First-principles data

(10-10)-oriented hexagonal Fe3Ge surface, 13.1 Å thick layer
functional: r2SCAN
magnetic moment per atom: 1.81 μB/atom

ordered Fe6GaSi0.5Ge0.5 [I4/mmm, #139]
functional: PBEsol
remark: doubtful: differences from other cells or methods may come from unequal k-meshes, smearings or other settings
magnetocrystalline anisotropy energy (positive for an easy axis): -0.002 meV/atom
Ku: -0.032 MJ/m³

Mg2SeI2 [R-3m], sheet, 2 layers
functional: r2SCAN+rVV10
hole effective mass (harmonic mean over directions): 0.512 m0

Hf6Ta2Si2GeC [C2, #5]
functional: MS-PBEl
volume: 16.9 A^3/atom

Ti3VSi2Ge2 [Pmmm, #47], neutral missing Ti atom (Va(Ti)) (site 3 of 3), 32-atom host supercell, chemical potentials taken from the elemental phases
functional: HSE06
remark: doubtful: it includes the strain energy of another functional's geometry
energy of formation: 2.33 eV

fluorite-type PtAl2 [Fm-3m, #225], Pt-site Ir (IrPt), on 1 of 8 sublattice sites
functional: PBEsol
substitutional energy: 0.65 eV

(0001)-oriented Ti3Pd4In2 surface [P-3m1, #164], 8.5 Å thick layer
functional: LDA
electronic DOS in a window of about ±0.2 eV centered on the Fermi energy: 0.885 states/eV per atom

(100)-oriented Sc5Co2In4 surface [Pbam, #55], 7.5 Å thick layer
functional: r2SCAN
γ_surf: 1.31 J m⁻²

AgIn5S4Se4 [P-42m, #111], neutral missing In atom (VIn) (next to 4 S), cell size N_atoms = 28
functional: HSE06
remark: doubtful: the run may have ended in a false, metastable or unconverged electronic or spin state
calculated largest spacing between adjacent energy levels near the Fermi level: 1.135 eV
total magnetic moment per cell: 1 μB
largest local magnetic moment (spin contribution): 0.196 μB

(110)-oriented Mg3ZrPt2 surface [Pmc2_1, #26], 11.2 Å thick layer
functional: PBEsol
electron work function: 3.96 eV

Nb5Ru [P4/mmm]
functional: r2SCAN+D3(BJ)
volume: 16.9 A^3/atom

W2Mo8AlNi [P-1, #2]
functional: HSE06
E_form: 0.08 eV atom⁻¹

L12 Pt3Sn [Pm-3m], Cu substituting for Sn, 1 in 8
functional: r2SCAN+SOC
electronic DOS in a window of about ±0.4 eV centered on the Fermi energy: 0.453 states/eV per atom

BaO6Br2 [C2/c, #15], neutral missing O atom (VO) (site 1 of 3), 36-atom host supercell, chemical potentials taken from the elemental phases
functional: HSE06
remark: doubtful: it includes the strain energy of another functional's geometry
energy of formation: 0.53 eV

NaSrCuF6 [P312, #149], neutral Ar interstitial defect (Ar(i)), 27-atom host supercell, chemical potentials taken from the elemental phases
functional: r2SCAN
energy of formation: 1.18 eV

Cu2Ag2TiTe4 [C2, #5]
functional: HSE06
mean interatomic distance between copper and its 4 nearest neighbouring atoms: 2.610 angstrom
mean interatomic distance between silver and its 4 nearest neighbouring atoms: 2.790 angstrom

Ti2MoN3 [P4/mmm]
functional: r2SCAN
remark: doubtful: the cell and its end members may not have kept one structure
mixing energy relative to MoN and TiN in the Pm-3m structure: -24.35 meV/atom

(101)-oriented La5YAg4 surface [P4/mmm, #123], 11.0 Å thick layer
functional: PBEsol
γ_surf: 1.07 J m⁻²

TaRu3Ge2, thin (101)-oriented layer, ≈11-Å-thick layer with the outermost Ru substituted by Pd, indices in the ordered crystal's lattice basis
functional: HSE06
electronic DOS in a window of about ±0.2 eV centered on the Fermi energy: 0.336 states/eV per atom

ordered Mg0.375Cd0.375Zn0.25S [P-4, #81], neutral missing Zn atom (VZn) (site 2 of 2), cell size N_atoms = 32
functional: mBEEF
remark: doubtful: the cell, or its vacuum, may be too small for this result
calculated largest spacing between adjacent energy levels near the Fermi level: 2.018 eV
calculated HOMO-LUMO gap: 0.610 eV

(100)-oriented TaIr5 surface [Cmmm, #65], 7.7 Å thick layer
functional: r2SCAN+SOC
electronic DOS in a window of about ±0.2 eV centered on the Fermi energy: 1.016 states/eV per atom

Ag2HgGeS2Se2 [Fmm2, #42], Se-site Cl (ClSe), on 1 of 8 sublattice sites
functional: r2SCAN-L
remark: doubtful: it includes the strain energy of another functional's geometry
substitutional energy: -0.17 eV

covellite CuS [P6_3/mmc, #194], S-site P (PS) (4-fold site), 16.7% P-doped
functional: r2SCAN+D3(BJ)
electronic DOS in a window of about ±0.4 eV centered on the Fermi energy: 0.324 states/eV per atom

Co3Ga2Al2 [R-3m], (0001) surface, 12.8 Å film
functional: LDA
remark: doubtful: it includes the strain energy of another functional's geometry
γ_surf: 1.70 J m⁻²

ordered ScSbSe1.5Te1.5 [Cm, #8], nanosheet, 1 layer thick
functional: rev-vdW-DF2
calculated direct gap Eg,dir: 0.769 eV

(100)-oriented Rb2CuTaS4 surface [Fddd, #70], 6.9 Å thick layer
functional: r2SCAN
average nearest-neighbor distance: 2.497 angstrom
slab thickness d between the centres of the outermost atoms: 5.992 angstrom
minimum interatomic distance: 2.139 angstrom

PuBr3 [Cmcm, #63], Pu-site La (LaPu), on 1 of 6 sublattice sites
functional: rVV10
total magnetic moment per cell: 25 μB
largest local magnetic moment (spin contribution): 4.826 μB

Sn2PtSe6 [C2/m], sheet, 2 layers
functional: optPBE-vdW
ionization potential (IP): 5.81 eV

L21 MnCu2In
functional: HSE06
magnetic moment per atom: 1.07 μB/atom
measured: saturation moment per atom 1 μB (moment per Mn)

Mg9Si5 [P63/m], Zn substituting for Mg (4-fold site), 1 in 18
functional: HSE06
substitutional energy: 0.31 eV

Hf5IrGa2 [Fmmm], neutral Xe interstitial, 32-atom cell
functional: PBEsol
electronic DOS in a window of about ±0.4 eV centered on the Fermi energy: 0.880 states/eV per atom

Ta2VO6 [P4_2/mnm, #136], Ta-site Ti (Ti(Ta)), on 1 of 8 sublattice sites
functional: PBEsol
remark: not the ground state
total magnetic moment per cell: 11 μB
largest local magnetic moment (spin contribution): 1.839 μB